* trigonal Ca₂FeO₃ (P3̄m1): HSE06 hybrid DFT highest spin moment of any atom 3.655 μB
* orthorhombic SrAlSi (Cmcm): HSE06 hybrid DFT calculated bandgap 0.00 eV; vs measured: SrAlSi (phase not stated): band gap 0 eV (a metal, no gap)
* trigonal TaVCN (P3̄m1): PET-MAD-S 1.6 (machine-learned potential) mean atomic volume 10.1 Å^3/atom
* rhombohedral Ge₃S₅Se (R3): r2SCAN+rVV10 (remark: without LO-TO splitting) highest-frequency Γ mode without LO–TO splitting 387 1/cm
* cubic RbLi₂As (Fm3̄m): HSE06 hybrid DFT calculated bandgap 2.11 eV
* tetragonal LaTi₂Si₂N (I4/mmm): SevenNet-l3i5 (machine-learned potential) bulk modulus B 124 GPa
* monoclinic Ti₂V₃C₄ (C2/m), external pressure of 8 GPa: GGA-PBEsol (remark: without LO-TO splitting) highest-frequency Γ mode without LO–TO splitting 774 1/cm
* trigonal LiSi (P3m1): MACE-MPA-0 (machine-learned potential) (remark: doubtful: it includes the strain energy of another functional's geometry) ΔH_f -0.06 eV atom⁻¹; vs measured: LiSi (I41/a): formation enthalpy -36.61 kJ/mol (powder, 298 K)
* monoclinic GaNbO₄ (C2/m), under biaxial strain of +4.5% in the (010) plane: HSE06 hybrid DFT mean atomic volume 13.0 Å^3/atom; vs measured: unstrained GaNbO4 (C2): volume 12.59 Å³/atom (diffraction)
* trigonal Cu₃Ir₄Ge₂ (P3̄m1): GGA-PBEsol D(E) averaged from about 0.2 eV below to about 0.2 eV above E_F 0.538 states/eV per atom
* trigonal MgHg₂Zn₃Te₆ (P3m1), -3.6% strain along [0001], no Poisson relaxation: DD-RSH-CAM calculated bandgap 1.56 eV
* rhombohedral Li₂TaBiO₆ (R3), under biaxial strain of +1% in the (0001) plane: MACE-MPA-0 (machine-learned potential) mean atomic volume 11.8 Å^3/atom
* Ca2PtNi3 (R-3m): PET-OMat-S (machine-learned potential) G_VRH 47.88 GPa, polycrystalline Young's modulus (Hill) 124.3 GPa, C11 164.2 GPa, C12 68.08 GPa, C13 68.68 GPa, C33 182.5 GPa
* hexagonal AgGeSb (P6₃mc): HSE06 hybrid DFT (remark: doubtful) D(E) averaged from about 0.2 eV below to about 0.2 eV above E_F 0.294 states/eV per atom
* BaZnTe2O7 (Ama2), -2% biaxial strain in the (001) plane: HSE06 hybrid DFT (remark: without LO-TO splitting) highest-frequency Γ mode without LO–TO splitting 830 1/cm
* tetragonal InGa₂PSb₂ (I4̄m2): r2SCAN meta-GGA lowest Γ-point phonon frequency excluding acoustic modes (imaginary reported as negative) 44.08 1/cm, direction-averaged lattice contribution to the thermal conductivity at room temperature 9.955 W m-1 K-1, lattice thermal conductivity perpendicular to the c axis at room temperature 11.08 W m-1 K-1, average lattice thermal conductivity of the isotopically pure crystal at room temperature 10.06 W m-1 K-1
* PdAu (P-3m1): DFT-LDA D(E) averaged from about 0.2 eV below to about 0.2 eV above E_F 1.067 states/eV per atom, avg. Fermi velocity v_F 3.346 10⁵ m/s
* tetragonal Pd₅Pt (P4/mmm): WC lowest Γ-point phonon frequency excluding acoustic modes (imaginary reported as negative) 66.15 1/cm
* Mo3Ru4Al (Cmmm): GGA-PBEsol D(E) averaged from about 0.2 eV below to about 0.2 eV above E_F 0.628 states/eV per atom, G_VRH 132.2 GPa, polycrystalline Young's modulus (Hill) 342.7 GPa, Poisson's ratio (Hill) 0.297, isotropic aggregate V_P 6.558 km s⁻¹, polycrystalline shear wave velocity 3.526 km s⁻¹
* CdSnGe2P4 (I-4): r2SCAN meta-GGA mean atomic volume 23.0 Å^3/atom
* rhombohedral HgAl₄As₄Se (R3m): HSE06 hybrid DFT ΔH_f -0.57 eV atom⁻¹
* orthorhombic NiZnAl (Pmmm): AM05 calculated bandgap 0.00 eV
* monoclinic LaAuSO₂ (P2₁), under biaxial strain of -1.2% in the (001) plane: HSE06 hybrid DFT lowest Γ-point phonon frequency excluding acoustic modes (imaginary reported as negative) 50.65 1/cm
* In2GaAl3N6 (P31m): HSE06 hybrid DFT calculated minimum vertical band gap 2.719 eV